Calculated properties

MS-PBEl predicts that tetragonal LaPt₂Sn₂ (No. 139) has a mean atomic volume of 22.5 Å^3/atom.
r2SCAN+rVV10 gives rhombohedral Al₂PSb (No. 160) (-3% (10-10) biaxial strain) a mean atomic volume of 23.6 Å^3/atom.
r2SCAN gives trigonal ZrSi₂O₆ (No. 162) a mean atomic volume of 9.4 Å^3/atom.
N12 predicts that tetragonal Ti₃Ru₂Au (No. 123) has a mean atomic volume of 15.1 Å^3/atom.
PBEsol predicts that YSeF (P-6m2) has a mean atomic volume of 17.7 Å^3/atom. Experiment gives YSeF (Pnma) a volume of 21.28 Å³/atom (diffraction).
PBEsol predicts that hexagonal BaHgO₂ (No. 194) has a mean atomic volume of 23.3 Å^3/atom. As measured, BaHgO2 (P6322) has a volume of 20.59 Å³/atom (diffraction).
SCAN+rVV10 predicts that monoclinic PbMg₅Se₆ (No. 12) has a mean atomic volume of 21.8 Å^3/atom.
GAM predicts that rhombohedral BaCuSn₂ (No. 166) has a mean atomic volume of 30.4 Å^3/atom.